Simulation summary

## PtMg6O8 in Fm-3m
r²SCAN results
volume: 10 Å³/atom

## samarium mononitride (SmN) in Fm-3m
PBE results
volume: 16 Å³/atom
experiment: volume 16.08 Å³/atom (diffraction)